With DFT-PBEsol, we obtain for a substitutional Co impurity at the Ni site in TaNiAgAl (F-43m) (1 in 8) a lattice constant a of 6.183 Å, a mean distance from the doped site to its 8 nearest neighbours of 2.654 Å and a change in volume per atom of -0.144 %.

Calculations on a substitutional Al impurity at the Ti site in B11 TiAu (P4/nmm) (1 in 16) with DFT-r2SCAN yield a lattice constant a of 3.320 Å, a lattice constant c of 6.093 Å, a mean distance from the doped site to its 14 nearest neighbours of 2.973 Å and a change in volume per atom of -0.260 %.

Calculations on a substitutional Cd impurity at the Mg site in BaSr2Mg (C2/m) (1 in 8) with DFT-PBEsol yield a lattice constant a of 8.359 Å, a lattice constant b of 8.367 Å, a lattice constant c of 11.19 Å, a mean distance from the doped site to its 8 nearest neighbours of 3.546 Å and a change in volume per atom of -0.649 %.

With DFT-r2SCAN, we obtain for a substitutional Ge impurity at the Si site (site 1 of 2) in Ba2NiSi3 (P-62m) (1 in 18) a lattice constant a of 11.43 Å, a lattice constant c of 3.895 Å, a mean distance from the doped site to its 4 nearest neighbours of 2.493 Å and a change in volume per atom of 0.176 %.

Calculations on TiNbAl2 (P4/mmm) with DFT-r2SCAN yield a lattice constant a of 3.990 Å and a lattice constant c of 4.089 Å.

Calculations on MnPd11 (Immm) with DFT-r2SCAN (remark: not the ground state) yield a lattice constant a of 3.906 Å, a lattice constant b of 7.828 Å and a lattice constant c of 11.72 Å.

With DFT-r2SCAN, we obtain for NbPd4 (I4/m) a lattice constant a of 6.295 Å, a lattice constant c of 3.848 Å, a density of 11.29 g/cm³, a mean distance to the nearest neighbour of 2.754 Å and a shortest distance between two atoms of 2.754 Å.

Calculations on a substitutional Al impurity at the Zn site (site 1 of 4) in Zn6SeTe5 (Pmm2) (1 in 12) with DFT-r2SCAN yield a lattice constant a of 4.295 Å, a lattice constant b of 12.95 Å, a lattice constant c of 6.039 Å, a mean distance from the doped site to its 4 nearest neighbours of 2.622 Å and a change in volume per atom of 1.645 %.

Calculations on Re substituting for Cu in TiCu2Al (Fm-3m) (25% Re) with DFT-r2SCAN yield a lattice constant a of 6.040 Å, a mean distance from the doped site to its 8 nearest neighbours of 2.623 Å and a change in volume per atom of 3.021 %.

Calculations on AgNCO (Cmcm) with r2SCAN+rVV10 yield a lattice constant a of 3.563 Å, a lattice constant b of 10.99 Å and a lattice constant c of 5.844 Å. In experiments on AgNCO (Cmcm), a = 3.88, b = 10.752, c = 5.804 Å (crystal structure redetermination, on the paper's own axes).

With DFT-r2SCAN, we obtain for Cd substituting for Pd (site 1 of 3) in Sr2Pd4InAs3 (C222) (1 in 12) a lattice constant a of 6.196 Å, a lattice constant b of 6.196 Å, a lattice constant c of 10.87 Å, a mean distance from the doped site to its 4 nearest neighbours of 2.717 Å and a change in volume per atom of 1.313 %.

Calculations on a substitutional Sr impurity at the Ba site (10-fold site) in Ba3VO5 (I4/mcm) (1 in 12) with DFT-r2SCAN yield a lattice constant a of 7.251 Å, a lattice constant c of 11.88 Å, a mean distance from the doped site to its 10 nearest neighbours of 3.021 Å and a change in volume per atom of -0.532 %.

Calculations on a substitutional Na impurity at the Sr site (site 1 of 2) in BaSr2Cu (R3m) (1 in 14) with DFT-r2SCAN yield a lattice constant a of 4.448 Å, a lattice constant c of 32.41 Å, a mean distance from the doped site to its 3 nearest neighbours of 2.978 Å and a change in volume per atom of -1.496 %.

Calculations on CsNa2F3 (Immm) with DFT-PBEsol yield a lattice constant a of 3.878 Å, a lattice constant b of 4.568 Å and a lattice constant c of 11.71 Å.

Calculations on ordered Hf0.6Zr0.4S1.8Se0.2 (P3m1) with r2SCAN+D3(BJ) yield a lattice constant a of 3.658 Å and a lattice constant c of 29.47 Å.

Calculations on RhHg2 (P4/mmm) with DFT-r2SCAN yield a lattice constant a of 4.583 Å and a lattice constant c of 3.034 Å. As measured, it has a = 4.551, c = 2.998 Å (diffraction).

Calculations on a substitutional Bi impurity at the S site (site 2 of 2) in La2S3 (C2/m) (16.7% Bi) with DFT-HSE06 yield a lattice constant a of 7.333 Å, a lattice constant b of 12.87 Å, a lattice constant c of 7.309 Å, a mean distance from the doped site to its 4 nearest neighbours of 3.409 Å and a change in volume per atom of 3.815 %.

Calculations on SnGe5 (P3m1) with DFT-r2SCAN yield a lattice constant a of 4.112 Å and a lattice constant c of 20.36 Å.

Calculations on CuAl6 (C2/m) with DFT-PBEsol yield a lattice constant a of 4.916 Å, a lattice constant b of 2.816 Å, a lattice constant c of 15.64 Å, a density of 3.477 g/cm³, a mean distance to the nearest neighbour of 2.709 Å and a mean distance from Cu to its 12 nearest neighbours of 2.697 Å.

With DFT-r2SCAN, we obtain for orthorhombic IrSi a lattice constant a of 5.537 Å, a lattice constant b of 3.265 Å, a lattice constant c of 6.254 Å, a density of 12.94 g/cm³, a mean distance to the nearest neighbour of 2.404 Å and a shortest distance between two atoms of 2.404 Å. In the lab, IrSi (Pnma) shows a = 5.558, b = 3.211, c = 6.273 Å (diffraction, on the paper's own axes) and a density of 13.1 g/cm³.

Calculations on Nb5Mn4Ru (P4/mmm) with DFT-PBEsol yield a lattice constant a of 3.047 Å, a lattice constant c of 15.29 Å, a density of 9.187 g/cm³, a mean distance to the nearest neighbour of 2.626 Å and a shortest distance between two atoms of 2.604 Å.

With DFT-r2SCAN, we obtain for ScZrP2 (R-3m) a lattice constant a of 3.739 Å and a lattice constant c of 18.41 Å.

Calculations on Rh2InSi (P4/mmm) with DFT-r2SCAN yield a lattice constant a of 2.897 Å and a lattice constant c of 6.984 Å.

Calculations on Cu10In5B5As2S18 (P1) (middle pair) with DFT-r2SCAN yield a lattice constant a of 9.643 Å, a lattice constant b of 9.797 Å, a lattice constant c of 9.828 Å and a shortest distance between the two As atoms of 3.655 Å.